First-principles data

When LiAlSe2 (Pna21) is measured, the band gap is 3.6 eV (powder, optical band gap).
Task: estimate the TASK result for rhombohedral lithium aluminum selenide (LiAlSe2) (R3m).
Answer: calculated direct band gap 2.464 eV

Task: estimate the HSE06 result for orthorhombic LuSiNO2 (Imma).
Answer: calculated direct band gap 3.677 eV and median energy of optical transitions 10.73 eV

Q: What does HSE06 give for ZnCdSe4 (P21/c) (+2.25% shear strain between [001] and [010])?
A: The mean nearest-neighbour distance is 2.476 angstrom, the d_min(Se–first shell) is 2.351 angstrom and the longest Se bond length in the first coordination shell is 2.840 angstrom.

Q: What does EV93 give for orthorhombic intermetallic NbV5 (Cmmm) ((001)-plane biaxial strain: -1.5%, cell clamped out of plane)?
A: The density of electronic states g(E) within roughly 0.2 eV on either side of the Fermi level is 1.645 states/eV per atom.

Task: estimate the r2SCAN result for tetragonal cadmium magnesium sulfide CdMgS2 (I-42d) (at the lattice parameters of PbMgS2).
Answer: effective mass of electrons 0.22 m_0

Q: What does r2SCAN give for tetragonal yttrium cobalt palladium carbide Y2CoPdC (P4/mmm)?
A: The lattice parameter a is 4.967 angstrom, the unit cell dimension c is 3.571 angstrom, the calculated density is 6.693 g/cm3, the mean nearest-neighbour distance is 2.319 angstrom, the d_min(Co–first shell) is 1.786 angstrom and the longest Co bond length in the first coordination shell is 1.786 angstrom.

Task: estimate the evGW0@PBEsol result for tetragonal calcium hafnium titanium oxide Ca2HfTiO6 (I4/m) (under an applied pressure of 1.5 GPa).
Answer: calculated Eg 5.4 eV

Q: What does MACE-MPA-0 (machine-learned potential) give for Ga2Al4Sb3As3 (P3m1) (remark: without LO-TO splitting)?
A: The highest optical phonon frequency at Γ is 316 cm^-1.